First-principles data

r2SCAN+rVV10 predicts that C9H12BIO5 (P-1) has a gap slope with pressure of -95.5 meV/GPa, a theoretical gap slope with log volume of 1.31 eV, a theoretical least direct gap slope with log volume of 1.40 eV and a hydrostatic bulk modulus of 13.7 GPa.
r²SCAN gives YLaS3 (P21/m, no. 11) a gap slope with pressure of -37.4 meV/GPa, a theoretical gap slope with log volume of 2.88 eV, a theoretical least direct gap slope with log volume of 2.88 eV and a hydrostatic bulk modulus of 77.1 GPa.
r2SCAN+rVV10 gives Pt2KSe3 (R-3m, no. 166) a gap slope with pressure of -74.2 meV/GPa, a theoretical gap slope with log volume of 2.27 eV, a theoretical least direct gap slope with log volume of 2.27 eV and a hydrostatic bulk modulus of 30.6 GPa.
r²SCAN predicts that Cu4Tl3NaTe2O12 (C2/m, no. 12) has a gap slope with pressure of 3.8 meV/GPa, a theoretical gap slope with log volume of -0.24 eV, a theoretical least direct gap slope with log volume of -0.37 eV, a log moment slope with log volume of -0.01 and a hydrostatic bulk modulus of 63.9 GPa.
r²SCAN predicts that K3B12H12Br (R-3m, no. 166) has a gap slope with pressure of 130 meV/GPa, a theoretical gap slope with log volume of -2.36 eV, a theoretical least direct gap slope with log volume of -2.81 eV and a hydrostatic bulk modulus of 18.2 GPa.
r²SCAN gives Cs3AuGe4 (Pmmn) a gap slope with pressure of -35.3 meV/GPa, a theoretical gap slope with log volume of 0.60 eV, a theoretical least direct gap slope with log volume of 0.50 eV and a hydrostatic bulk modulus of 16.9 GPa.
r²SCAN predicts that Pr3SbO7 (Cmcm, no. 63) (remark: 4f levels left out) has a gap slope with pressure of 32.9 meV/GPa, a theoretical gap slope with log volume of -4.36 eV, a theoretical least direct gap slope with log volume of -4.46 eV and a hydrostatic bulk modulus of 133 GPa.
r²SCAN predicts that barylite-1O (Be2BaSi2O7) has a gap slope with pressure of 81.9 meV/GPa, a theoretical gap slope with log volume of -7.60 eV, a theoretical least direct gap slope with log volume of -8.33 eV and a hydrostatic bulk modulus of 92.8 GPa.
r2SCAN+rVV10 predicts that C2H9N4O5P (P-1, no. 2) has a gap slope with pressure of -93.6 meV/GPa, a theoretical gap slope with log volume of 1.57 eV, a theoretical least direct gap slope with log volume of 1.55 eV and a hydrostatic bulk modulus of 16.8 GPa.
r2SCAN+rVV10 gives RuPr6Br10 (P-1, no. 2) (remark: 4f levels left out; 4f moments left out) a gap slope with pressure of -49.7 meV/GPa, a theoretical gap slope with log volume of 0.87 eV, a theoretical least direct gap slope with log volume of 0.78 eV, a log moment slope with log volume of 0.20 and a hydrostatic bulk modulus of 17.5 GPa.
r2SCAN+rVV10 predicts that Nb4CsBr11 (Pmma, no. 51) has a gap slope with pressure of -18.9 meV/GPa, a theoretical gap slope with log volume of 0.48 eV, a theoretical least direct gap slope with log volume of 0.28 eV and a hydrostatic bulk modulus of 25.6 GPa.
r2SCAN+U gives CrHoO4 (I4122, no. 98) (remark: 4f levels left out; 4f moments left out) a gap slope with pressure of 1.8 meV/GPa, a theoretical gap slope with log volume of -0.26 eV, a theoretical least direct gap slope with log volume of 0.15 eV, a log moment slope with log volume of 0.39 and a hydrostatic bulk modulus of 143 GPa.
r²SCAN predicts that monoclinic NdAl3B4O12 (C2/c, no. 15) (remark: 4f levels left out) has a gap slope with pressure of 6.3 meV/GPa, a theoretical gap slope with log volume of -1.20 eV, a theoretical least direct gap slope with log volume of -1.20 eV and a hydrostatic bulk modulus of 189 GPa.
r2SCAN+U gives Mo2MgO5 (Cmcm, no. 63) a gap slope with pressure of -14.1 meV/GPa, a theoretical gap slope with log volume of 2.31 eV, a theoretical least direct gap slope with log volume of 2.42 eV, a log moment slope with log volume of 0.24 and a hydrostatic bulk modulus of 164 GPa.
r²SCAN predicts that DyPS4 (I41/acd, no. 142) (remark: 4f levels left out) has a gap slope with pressure of 28.1 meV/GPa, a theoretical gap slope with log volume of -1.27 eV, a theoretical least direct gap slope with log volume of -1.41 eV and a hydrostatic bulk modulus of 45.2 GPa.
r2SCAN+rVV10 gives WMoTeSe3 (P-6m2) a gap slope with pressure of 17.9 meV/GPa, a theoretical gap slope with log volume of -0.68 eV, a theoretical least direct gap slope with log volume of -1.87 eV and a hydrostatic bulk modulus of 38.0 GPa.
r²SCAN predicts that CTGS (TaGa3Ca3Si2O14) has a gap slope with pressure of 34.3 meV/GPa, a theoretical gap slope with log volume of -3.81 eV and a hydrostatic bulk modulus of 111 GPa.
r²SCAN predicts that Ta2Ir2AlSb (I-42d) has a gap slope with pressure of -4.2 meV/GPa, a theoretical gap slope with log volume of 0.85 eV, a theoretical least direct gap slope with log volume of 0.85 eV and a hydrostatic bulk modulus of 199 GPa.
r²SCAN predicts that ordered Cd0.75Zn0.25S (P-43m, no. 215) has a gap slope with pressure of 42.5 meV/GPa, a theoretical gap slope with log volume of -2.74 eV, a theoretical least direct gap slope with log volume of -2.74 eV and a hydrostatic bulk modulus of 64.5 GPa.
r²SCAN predicts that low-temperature argyrodite Li6AsS5I has a gap slope with pressure of -35.3 meV/GPa, a theoretical gap slope with log volume of 0.97 eV, a theoretical least direct gap slope with log volume of 0.97 eV and a hydrostatic bulk modulus of 27.6 GPa.
r2SCAN+U predicts that Co3Zn2O8 (P63mc, no. 186) has a gap slope with pressure of -12.1 meV/GPa, a theoretical gap slope with log volume of 2.11 eV, a theoretical least direct gap slope with log volume of 1.77 eV, a log moment slope with log volume of 0.76 and a hydrostatic bulk modulus of 175 GPa.
r²SCAN gives WGdN3 (P21/m, no. 11) a gap slope with pressure of 9.7 meV/GPa, a theoretical gap slope with log volume of -1.26 eV, a theoretical least direct gap slope with log volume of -2.27 eV, a log moment slope with log volume of 0.01 and a hydrostatic bulk modulus of 131 GPa.
r2SCAN+rVV10 predicts that GeBr2 (P21/c, no. 14) has a gap slope with pressure of -71.5 meV/GPa, a theoretical gap slope with log volume of 0.97 eV, a theoretical least direct gap slope with log volume of 0.76 eV and a hydrostatic bulk modulus of 13.6 GPa.
r2SCAN+rVV10 predicts that GaHgCl4 (P-1, no. 2) has a gap slope with pressure of -42.5 meV/GPa, a theoretical gap slope with log volume of 0.54 eV, a theoretical least direct gap slope with log volume of 0.96 eV and a hydrostatic bulk modulus of 12.7 GPa.
r²SCAN predicts that AuAgF7 (Pnma, no. 62) has a gap slope with pressure of 21.3 meV/GPa, a theoretical gap slope with log volume of -0.57 eV, a theoretical least direct gap slope with log volume of -0.80 eV, a log moment slope with log volume of -0.73 and a hydrostatic bulk modulus of 26.9 GPa.
r²SCAN predicts that Mo2ErKO8 (Pbcn, no. 60) (remark: 4f levels left out) has a gap slope with pressure of -0.3 meV/GPa, a theoretical gap slope with log volume of 0.01 eV, a theoretical least direct gap slope with log volume of 0.01 eV and a hydrostatic bulk modulus of 32.7 GPa.
r2SCAN+U gives V2NaO5 (Pmn21, no. 31) a gap slope with pressure of -21.9 meV/GPa, a theoretical gap slope with log volume of 0.81 eV, a theoretical least direct gap slope with log volume of 1.04 eV, a log moment slope with log volume of -0.26 and a hydrostatic bulk modulus of 37.0 GPa.
r²SCAN gives tetragonal LaVO4 (I41/amd) a gap slope with pressure of -1.5 meV/GPa, a theoretical gap slope with log volume of 0.17 eV, a theoretical least direct gap slope with log volume of -0.90 eV and a hydrostatic bulk modulus of 111 GPa. Measurements on LaVO4 (I41/amd) find a bulk modulus of 93 GPa (nanostructure, high-pressure XRD).
r²SCAN gives Y2CaS4 (Pnma, no. 62) a gap slope with pressure of -46.0 meV/GPa, a theoretical gap slope with log volume of 3.05 eV, a theoretical least direct gap slope with log volume of 3.05 eV and a hydrostatic bulk modulus of 66.3 GPa.
r2SCAN+U predicts that CrGaSbO6 (P42nm, no. 102) has a gap slope with pressure of 16.0 meV/GPa, a theoretical gap slope with log volume of -3.66 eV, a theoretical least direct gap slope with log volume of -1.84 eV, a log moment slope with log volume of 0.51 and a hydrostatic bulk modulus of 229 GPa.
r²SCAN gives ZrLi4F8 (Pnma, no. 62) a gap slope with pressure of 27.4 meV/GPa, a theoretical gap slope with log volume of -1.86 eV, a theoretical least direct gap slope with log volume of -1.86 eV and a hydrostatic bulk modulus of 67.7 GPa.
r2SCAN+U gives VAlY2O6 (P21/c, no. 14) a gap slope with pressure of -2.3 meV/GPa, a theoretical gap slope with log volume of 0.48 eV, a theoretical least direct gap slope with log volume of 0.45 eV, a log moment slope with log volume of 0.14 and a hydrostatic bulk modulus of 208 GPa.